{"compound": "tetragonal NiPt2Fe", "space_group": "P4/mmm", "system": "+1.5% biaxial strain in the (001) plane", "method": "EAM (force field)", "cell volume per atom [Å3/atom]": 12.7}
{"compound": "CrHgO2", "space_group": "R-3m", "method": "PET-OMat-S (machine-learned potential)", "cell volume per atom [Å3/atom]": 13.7}
{"compound": "Na2AgRhCl6", "space_group": "Fm-3m", "method": "PET-OMAD-S (machine-learned potential)", "cell volume per atom [Å3/atom]": 23.6}
{"compound": "monoclinic Ni3Co3Ge2Si4", "space_group": "Pm", "system": "at 4 GPa", "method": "PET-OMAD-S (machine-learned potential)", "cell volume per atom [Å3/atom]": 11.3}
{"compound": "hexagonal Zn3Cu2PdHf3", "space_group": "P-62m", "method": "r²SCAN", "remark": "doubtful: it relaxed to a cell whose proportions differ from the given one's by over 8%", "cell volume per atom [Å3/atom]": 16.1}
{"compound": "Ag2In2STe3", "space_group": "C2", "system": "at 3 GPa", "method": "GGA-PBEsol", "cell volume per atom [Å3/atom]": 28.1}
{"compound": "tetragonal Al4Ga3Ba2Ge", "space_group": "P-4m2", "method": "r²SCAN+SOC", "cell volume per atom [Å3/atom]": 22.7}
{"compound": "tetragonal SnAg2MgS4", "space_group": "P-42m", "method": "GGA-PBEsol", "cell volume per atom [Å3/atom]": 23.2}
{"compound": "NiAs-type SnPt", "method": "GGA-PBEsol", "cell volume per atom [Å3/atom]": 20.0, "experiment": "volume 19.81 Å³/atom (diffraction)"}
{"compound": "cubic Sc3As4", "space_group": "I-43d", "method": "PET-OMat-S (machine-learned potential)", "cell volume per atom [Å3/atom]": 19.6}
{"compound": "orthorhombic GaCu2Ni3", "space_group": "Cmmm", "method": "PET-OMat-S (machine-learned potential)", "cell volume per atom [Å3/atom]": 11.5}
{"compound": "monoclinic Nb7Ta2", "space_group": "C2/m", "system": "at 2 GPa", "method": "GGA-PBEsol", "cell volume per atom [Å3/atom]": 17.4}